At the TPSSh level, C$_5$H$_{10}$N$_2$Te$_2$ in No. 15 (at 6 GPa) shows a calculated band gap of 1.60 eV. At the rSCAN level, CoCu$_4$Al$_7$ in No. 35 (at 8 GPa) shows a calculated band gap of 0.00 eV. At the PBEsol level, Cd$_2$SnSe$_3$S in No. 8 (+1.2% uniaxial strain along [001]) shows a calculated band gap of 1.01 eV. According to PBEsol, Au$_4$CuAg$_4$ in No. 121 (on the lattice of Au4CuIn4) has a calculated band gap of 0.00 eV. At the r2SCAN level, V$_3$B$_4$ in No. 71 (-3% uniaxial strain along [001]) shows a calculated band gap of 0.00 eV. At the HSE06+D3(BJ) level, C$_{15}$H$_{15}$N$_3$O$_2$ in No. 2 shows a calculated band gap of 2.00 eV. According to r2SCAN+rVV10, TaRu$_2$Al$_5$ in No. 139 has a calculated band gap of 0.00 eV. At the LDA level, CsRbZnFeH$_6$ in No. 156 shows a calculated band gap of 1.27 eV. At the r2SCAN level, TaNb3B4 in Pm-3m (-1.6% uniaxial strain along [110]) shows a calculated band gap of 0.00 eV. At the PBEsol level, Sc2Cu6Ge in C2/m (-1.5% uniaxial strain along [100]) shows a calculated band gap of 0.00 eV. At the HISS level, Au$_3$Pd$_7$ in No. 12 shows a calculated band gap of 0.00 eV. According to PBEsol+DMFT, MnTe$_5$F in No. 2 has a calculated band gap of 0.00 eV. At the LAK level, BaVO$_3$ in No. 221 (-1.5% uniaxial strain along [111]) shows a calculated band gap of 0.00 eV. At the DSH level, C$_8$H$_{22}$N$_2$O$_{20}$ in No. 2 (at 4.5 GPa) shows a calculated band gap of 7.24 eV. When C8H22N2O20 (P-1) at ambient pressure is measured, the optical gap is 4.01 eV. At the MS0 level, FeNb$_2$S$_6$ in No. 8 (-0.8% uniaxial strain along [010]) shows a calculated band gap of 1.29 eV. According to PBEsol, Mg$_2$Ir$_2$Ga$_3$ in No. 12 (+1.2% biaxial strain in the (001) plane) has a calculated band gap of 0.00 eV. According to PBE0, ordered Mg$_{0.5}$Zn$_{0.5}$GaAlO$_4$ in No. 44 (-1.5% biaxial strain in the (001) plane) has a calculated band gap of 6.21 eV. At the r2SCAN+D3(BJ) level, C8H12N4 in P-1 shows a calculated band gap of 3.37 eV. According to GW (G0W0 from r2SCAN), Y$_3$NbO$_7$ in No. 63 (+2.4% biaxial strain in the (001) plane) has a calculated band gap of 4.76 eV. At the LDA level, TaRuAgAl in No. 216 shows a calculated band gap of 0.00 eV. According to HSE06, WNbSeTe3 in P3m1 has a calculated band gap of 0.00 eV. According to HSE06, SiBi$_4$Te$_7$ in No. 164 has a calculated band gap of 0.92 eV. According to HSE06, Mg$_2$RuH$_6$ in No. 225 (-1% uniaxial strain along [111]) has a calculated band gap of 4.57 eV. According to vdW-DF-cx, NiTi in No. 147 (+2% biaxial strain in the (0001) plane) has a calculated band gap of 0.00 eV. In the lab, unstrained NiTi (phase not stated) shows a band gap of 0 eV (metallic, no gap).